Formula & Space group & Case & Functional & Volume [Å³ per atom] & measured \\
\hline
galena (PbS) & Fm-3m & under uniaxial strain of +0.5% in the [110] direction & HSE & 26.6 & unstrained PbS (Fm-3m): volume = 25.86 Å³/atom (120 K, diffraction) \\